compound & symmetry & functional & result & experimental value \\
\hline
Na3BiO3 & I-43m & r²SCAN & calculated minimum vertical gap between the valence and conduction bands 3.48 eV & - \\
Yb3AsN & Pnma & HSE06 & calculated minimum vertical gap between the valence and conduction bands 0.39 eV & - \\
rhombohedral MgSc$_{2}$O$_{4}$ & R3m & HSE06 & calculated minimum vertical gap between the valence and conduction bands 5.92 eV; density ρ 3.58 g/cm^3; E$_{hull}$ (compound itself excluded from the hull) 58 meV/atom & - \\
orthorhombic zinc aluminum telluride & Pmn2$_{1}$ & r2SCAN+rVV10 & calculated minimum vertical gap between the valence and conduction bands 1.91 eV & - \\
rhombohedral CuZnAsO$_{4}$ & R3 & HSE06 & calculated minimum vertical gap between the valence and conduction bands 1.59 eV; calculated E$_{g}$ (with SOC) 1.55 eV; density ρ 4.59 g/cm^3; E$_{hull}$ (compound itself excluded from the hull) 37 meV/atom & - \\
Ba2HgTeO6 & C2/m & HSE06 & calculated minimum vertical gap between the valence and conduction bands 2.49 eV; calculated E$_{g}$ (with SOC) 2.04 eV & - \\
orthorhombic Pb$_{3}$ZrTi$_{2}$O$_{9}$ & Pmm2 & HSE06 & calculated minimum vertical gap between the valence and conduction bands 3.63 eV; calculated E$_{g}$ (with SOC) 3.24 eV & - \\
orthorhombic Gd$_{3}$ScO$_{6}$ & Cmc2$_{1}$ & HSE06 & calculated minimum vertical gap between the valence and conduction bands 5.23 eV; calculated E$_{g}$ (with SOC) 5.21 eV & - \\
orthorhombic BaBi$_{2}$O$_{6}$ & Pnma & HSE06 & calculated minimum vertical gap between the valence and conduction bands 1.62 eV; calculated E$_{g}$ (with SOC) 1.65 eV; density ρ 7.79 g/cm^3; E$_{hull}$ (compound itself excluded from the hull) 61 meV/atom & BaBi2O6 (P-31m): band gap 2.6 eV (powder, 295 K, diffuse reflectance); BaBi2O6 (P-31m): optical gap 1.93 eV (diffuse reflectance) \\
Na8(O2)(OH)6 & P-1 & HSE06 & calculated minimum vertical gap between the valence and conduction bands 4.29 eV & - \\
rhombohedral Na$_{2}$Sr$_{2}$HgPo$_{2}$Te & R$\bar{3}$m & HSE06 & calculated minimum vertical gap between the valence and conduction bands 1.57 eV & - \\
CsRbSi2Te4 & Fmm2 & HSE06 & calculated minimum vertical gap between the valence and conduction bands 2.52 eV; calculated E$_{g}$ (with SOC) 2.37 eV & - \\
tetragonal Be$_{2}$AuAlTe$_{4}$ & I$\bar{4}$2m & HSE06+D3 & calculated minimum vertical gap between the valence and conduction bands 2.53 eV; calculated E$_{g}$ (with SOC) 1.69 eV; density ρ 6.31 g/cm^3; E$_{hull}$ (compound itself excluded from the hull) 47 meV/atom & - \\
tetragonal CuBTe$_{2}$ & I$\bar{4}$2d & HSE06 & calculated minimum vertical gap between the valence and conduction bands 1.89 eV; calculated E$_{g}$ (with SOC) 1.59 eV & - \\
Cu3PSe4 & I-42m & HSEsol & calculated minimum vertical gap between the valence and conduction bands 1.27 eV; calculated E$_{g}$ (with SOC) 1.16 eV; density ρ 5.58 g/cm^3; E$_{hull}$ (compound itself excluded from the hull) 8 meV/atom & Cu3PSe4 (Pmn21): band gap 1.35 eV (optical band gap) \\
trigonal In$_{2}$Ga$_{4}$O$_{9}$ & P$\bar{3}$c1 & HSE06 & calculated minimum vertical gap between the valence and conduction bands 3.75 eV; calculated E$_{g}$ (with SOC) 3.68 eV & - \\
orthorhombic copper tetracyanonickelate & Cmcm & HSE06 & calculated minimum vertical gap between the valence and conduction bands 3.86 eV & band gap 2.7 eV (powder, diffuse reflectance edge) \\
tetragonal Zr$_{2}$TiO$_{6}$ & P4$_{2}$/mnm & HSE06 & calculated minimum vertical gap between the valence and conduction bands 4.28 eV & - \\
orthorhombic PbSnO$_{4}$ & Pbcn & HSE06 & calculated minimum vertical gap between the valence and conduction bands 1.01 eV & - \\
TeF6 & R-3 & r2SCAN+rVV10 & calculated minimum vertical gap between the valence and conduction bands 5.82 eV & - \\
BiCuS2 & C2/m & HSE06 & calculated minimum vertical gap between the valence and conduction bands 1.58 eV & BiCuS2 (Pnma): band gap 1.65 eV (approximate value) \\
monoclinic TlBi$_{5}$B$_{10}$O$_{24}$ & Pc & HSE06+D3 & calculated minimum vertical gap between the valence and conduction bands 3.52 eV; density ρ 6.33 g/cm^3; E$_{hull}$ (compound itself excluded from the hull) 36 meV/atom & - \\
orthorhombic carbon disulfide & Cmce & HSE06 & calculated minimum vertical gap between the valence and conduction bands 3.87 eV & - \\
HfTi4O10 & P-421m & r²SCAN & calculated minimum vertical gap between the valence and conduction bands 2.38 eV & - \\